Calculated properties

* GaIn₅P₃As₃ in P31m, No. 157: r2SCAN meta-GGA volume 26.1 Å³ per atom
* BC₂P in Pmm2, No. 25: DFT (PBEsol) volume 8.2 Å³ per atom
* GeSSe in P3m1, No. 156: MACE-MPA-0+D3(BJ) (machine-learned potential) volume 21.0 Å³ per atom
* In6Ga4Al2As9N3 in P3m1: PET-MAD-S 1.6 (machine-learned potential) volume 22.3 Å³ per atom
* cubic perovskite CaCsCl₃ in Pm3̄m, No. 221: DFT-LDA volume 29.2 Å³ per atom
* CrSi2-type TaGe₂: DFT (PBEsol) volume 15.8 Å³ per atom [experimental value: volume = 15.79 Å³/atom (diffraction)]
* In2Al3PAs4 in Imm2: PET-OMAD-S+D3(BJ) (machine-learned potential) volume 23.6 Å³ per atom
* zinc-blende SiGe: r2SCAN meta-GGA volume 21.3 Å³ per atom